Computed values

## Ba4CaO5 (space group I4/mmm), under biaxial strain of -1.6% in the (100) plane
PET-OMat-S+D3(BJ) (machine-learned potential) results
cell volume per atom: 19.9 Å3/atom

## IrAl4 (space group C2/m), under 10 GPa
DFT (LDA) results
cell volume per atom: 13.7 Å3/atom

## GeSnC2 (space group P3m1)
DFT (LDA) results
cell volume per atom: 13.1 Å3/atom

## α-Ti3AlC2, +3% strain applied along the [0001] axis
DFT-PBE results
cell volume per atom: 13.0 Å3/atom

## Mg7PbSe6Te2 (space group Amm2)
PBE+D3(BJ) results
cell volume per atom: 29.7 Å3/atom

## Fe2PtNi5 (space group Pmmm), -2.4% biaxial strain in the (100) plane
DFT-PBEsol results
cell volume per atom: 11.0 Å3/atom

## ScAuNAs (space group R3m), under 3 GPa
DFT (LDA) results
cell volume per atom: 17.8 Å3/atom

## cubic SrTiO3
DFT (LDA) results
cell volume per atom: 11.5 Å3/atom
experiment: volume 11.91 Å³/atom (diffraction)